First-principles data

Q: What does vdW-DF-cx give for KBrCl2 (No. 166)?
A: The volume is 28.8 Å^3/atom.

Task: estimate the DFT-LDA result for Ga4AsP3 (No. 38).
Answer: volume 21.7 Å^3/atom

Task: estimate the r2SCAN meta-GGA result for Mg4CuZn (No. 97).
Answer: volume 18.5 Å^3/atom

Task: estimate the DFT (PBEsol) result for SnSiO4 (No. 82) (+3% biaxial strain in the (001) plane).
Answer: volume 18.5 Å^3/atom

Q: What does r2SCAN meta-GGA give for SnSi2 (No. 119) (at 2 GPa)?
A: The volume is 24.0 Å^3/atom.

Task: estimate the MS2 result for AuInPd2 (No. 123).
Answer: volume 16.4 Å^3/atom

Q: What does GFN1-xTB (tight binding) give for ramsdellite titania (-1.2% biaxial strain in the (100) plane)?
A: The volume is 9.7 Å^3/atom.
In experiments on unstrained TiO2 (Pnma), the volume is 11.43 Å³/atom (diffraction).

Task: estimate the HSE06 hybrid DFT result for Cs4BaSr3Bi4 (No. 121) (-1.6% biaxial strain in the (001) plane).
Answer: volume 51.1 Å^3/atom